crystal  space group  theory  remark  result  measured
ordered In0.5Al0.5P  I-42d  AM05  -  a-axis length 5.675 Å; lattice constant c 11.317 Å  -
hexagonal HoMnO3  P6_3cm  B3LYP  -  a-axis length 6.156 Å; lattice constant c 11.450 Å  a = 6.141, c = 11.412 Å (diffraction)
CsOs2O6  Fd-3m  rev-vdW-DF2  -  a-axis length 10.191 Å  a = 10.148 Å (beta-pyrochlore, cubic, 300 K, powder XRD)
YNiAl2  Cmcm  r²SCAN0  -  a-axis length 4.009 Å; b-axis length 10.318 Å; lattice constant c 6.795 Å  -
AlB2-type TaB2  -  MS2  -  a-axis length 3.059 Å; lattice constant c 3.346 Å  a = 3.098 Å (hexagonal)
diaspore (AlO(OH))  -  r²SCAN+D3  -  a-axis length 9.387 Å; b-axis length 2.834 Å; lattice constant c 4.375 Å  a = 9.425, b = 2.845, c = 4.401 Å (diffraction, on the paper's own axes)
D022 TiAl3  I4/mmm  hybrid DFT (HSE06)  -  a-axis length 3.817 Å; lattice constant c 8.597 Å  a = 3.848, c = 8.596 Å
inverse spinel MgFe2O4  Imma  r²SCAN+D3  D3 may have made this false  a-axis length 5.874 Å; b-axis length 5.908 Å; lattice constant c 8.304 Å  -